Calculated properties

PBEsol+DMFT gives BaSr2RuSb2O6 (P3m1) (+2% biaxial strain in the (0001) plane) a largest persistent d-electron local moment in the paramagnet of 0.055 μB, a max. d-shell μ_inst of 0.999 μB and a quasiparticle mass enhancement of 1.034. Stillinger-Weber (force field) predicts that Zn4SSe2Te (R3m) has a lowest ω_opt(Γ) (< 0 if imaginary) of 55.59 cm⁻¹. DFT (PBEsol) gives La6UO12 (R-3) (+1.5% biaxial strain in the (0001) plane, other dimensions held) a theoretical minimum direct energy gap of 2.072 eV. DFT (r2SCAN) gives PbSnO3 (R-3) an elastic stiffness c33 of 14.86 GPa, an elastic stiffness c44 of 14.22 GPa, a Poisson's ratio (Voigt–Reuss–Hill average) of 0.237, a polycrystalline longitudinal sound velocity of 3.039 km/s, a speed of sound (shear waves, polycrystal) of 1.784 km/s and an elastic Debye temperature θ_D of 228.2 K. MACE-MPA-0 (machine-learned potential) gives Zr2PdAg3Al2 (P3m1) an incompressibility of 113 GPa. DFT (r2SCAN) predicts that ZrTiO4 (Pmmm) (-1.2% uniaxial strain along [010]) (remark: doubtful) has an effective mass of electrons of 0.96 m_e. hybrid DFT (HSE06) predicts that MgCN2 (R-3m) (-1% biaxial strain in the (11-20) plane) has a c lattice constant of 13.95 angstrom, a volumetric mass density of 2.479 g/cc, a mean nearest-neighbour (NN) spacing of 1.457 angstrom, a distance from magnesium to the closest atom in its first coordination shell of 2.176 angstrom, a longest Mg–X distance (X = first-shell neighbor) of 2.196 angstrom and a strain component in the direction normal to (11-20) of 0.725 %. Experimentally, unstrained MgCN2 (R-3m) has a = 3.273, c = 14.128 Å (powder X-ray diffraction). r²SCAN+rVV10 predicts that NiAu8In5 (Amm2) has a near-Fermi-level density of states (DOS, window half-width ≈ 0.4 eV) of 0.328 states/eV per atom.